DFT results

Compound  Symmetry  System  Functional  Remark  Result  experiment
Hf3Zr2N5  C2/m  Ti substituting for Hf (site 2 of 2), 1 in 9  DFT (PBE)  -  electronic density of states near the Fermi level (within about 0.4 eV) 0.318 states/eV per atom  -
Hf1 Zr3  P63/mmc  Na substituting for Zr, dopant: Na, 5.56%  DFT (PBE)  -  electronic density of states near the Fermi level (within about 0.4 eV) 0.990 states/eV per atom  -
SnGe  F-43m  -  revPBE  -  electronic density of states near the Fermi level (within about 0.4 eV) 0.053 states/eV per atom  -
half-Heusler MnPtSn  F-43m  -  r2SCAN meta-GGA  -  electronic density of states near the Fermi level (within about 0.4 eV) 0.492 states/eV per atom; electron spin polarization in an energy window around EF -20.72 %; maximum atom-resolved spin moment 4.076 Bohr magnetons  ordered moment 3.52 μB (cubic half-Heusler, for Mn, 2 K, powder neutron diffraction)
C1 Re2 Si1 Y1  Cmcm  -  PW91  -  electronic density of states near the Fermi level (within about 0.4 eV) 0.511 states/eV per atom  -
Nb1 O8 V3  Pmm2  -  DFT (PBEsol)  -  electronic density of states near the Fermi level (within about 0.4 eV) 0.346 states/eV per atom; electron spin polarization in an energy window around EF 66.77 %; maximum atom-resolved spin moment 0.984 Bohr magnetons  -
Cu2 Th1  P6/mmm  Co substituting for Cu, dopant: Co, 4.17%  r2SCAN meta-GGA  -  electronic density of states near the Fermi level (within about 0.4 eV) 0.673 states/eV per atom  -
Ga1 Rh1 Th1  P31m  neutral Th-on-Rh antisite (next to 6 Ga and 3 Th), supercell of 27 atoms  DFT (PBEsol)  -  electronic density of states near the Fermi level (within about 0.4 eV) 0.644 states/eV per atom  -
Ag3 Ir3 Mo2 W4  Pm  neutral Ag-on-Ir antisite (next to 2 Ag, 2 Ir, 4 Mo and 4 W), supercell of 24 atoms  DFT (PBEsol)  -  electronic density of states near the Fermi level (within about 0.4 eV) 0.647 states/eV per atom  -
C2 Ti1 W1  P-6m2  neutral Ti self-interstitial, supercell of 32 atoms  r2SCAN meta-GGA  -  electronic density of states near the Fermi level (within about 0.4 eV) 0.351 states/eV per atom  -
Hf1 N4 Zr3  Fmmm  -  WC  -  electronic density of states near the Fermi level (within about 0.4 eV) 0.311 states/eV per atom  -
Pt3 S2 Se6 Sn1  P3m1  P substituting for Se (site 6 of 6), on 1 of 24 sublattice sites  r2SCAN meta-GGA  -  electronic density of states near the Fermi level (within about 0.4 eV) 0.144 states/eV per atom  -
S3 Se5 Ta4  -  sheet  DFT (PBE)  -  electronic density of states near the Fermi level (within about 0.4 eV) 0.585 states/eV per atom  -
C1 N1 Zr2  P4/mmm  -  DFT (PBEsol)  -  electronic density of states near the Fermi level (within about 0.4 eV) 0.255 states/eV per atom; polycrystalline shear modulus in the Voigt-Reuss-Hill approximation 180.4 GPa; E_Hill 437.7 GPa; ΔH_mix relative to ZrN (Fm-3m) and ZrC (Fm-3m) -44.72 meV/atom  -
Si1 Sn1  P1  B substituting for Si (site 4 of 4), on 1 of 16 sublattice sites  rVV10  -  electronic density of states near the Fermi level (within about 0.4 eV) 0.128 states/eV per atom  -
Cu1 Ni1 Si1  F-43m  neutral Si vacancy defect, supercell of 24 atoms  vdW-DF  -  electronic density of states near the Fermi level (within about 0.4 eV) 0.530 states/eV per atom  -
C1 Hf4 N3  Pm-3m  -  DFT-LDA  -  electronic density of states near the Fermi level (within about 0.4 eV) 0.249 states/eV per atom; ΔH_mix relative to HfN (Fm-3m) and HfC (Fm-3m) -43.45 meV/atom  -
C2 Ge3  Cm  -  r2SCAN meta-GGA  -  electronic density of states near the Fermi level (within about 0.4 eV) 0.189 states/eV per atom  -
Li1 Na1 Sc2 Te4  P4/mmm  -  RPBE  -  electronic density of states near the Fermi level (within about 0.4 eV) 0.223 states/eV per atom  -
LaFe4P12  Im-3  Mn substituting for Fe, 12.5% Mn  DFT (PBEsol)  -  electronic density of states near the Fermi level (within about 0.4 eV) 0.323 states/eV per atom; electron spin polarization in an energy window around EF -36.42 %; net spin magnetization integrated over the cell 2.476 Bohr magnetons; maximum atom-resolved spin moment 2.092 Bohr magnetons  -
As1 P3  R-3m  -  DFT-LDA  -  electronic density of states near the Fermi level (within about 0.4 eV) 0.174 states/eV per atom; mixing energy relative to As and P in the R-3m structure 39.94 meV/atom; polycrystalline shear modulus in the Voigt-Reuss-Hill approximation 53.00 GPa; E_Hill 124.9 GPa; C11 174.2 GPa; C12 47.61 GPa  -
fluorite-type ZrH2  -  -  TPSS  -  electronic density of states near the Fermi level (within about 0.4 eV) 0.378 states/eV per atom  -
KHgSb  P-6m2  Ag substituting for Hg, 1 in 8  DFT (PBE)  doubtful  electronic density of states near the Fermi level (within about 0.4 eV) 0.194 states/eV per atom  -
alpha-LaC2  -  N substituting for C, on 1 of 16 sublattice sites  DFT (PBE)  -  electronic density of states near the Fermi level (within about 0.4 eV) 0.350 states/eV per atom  -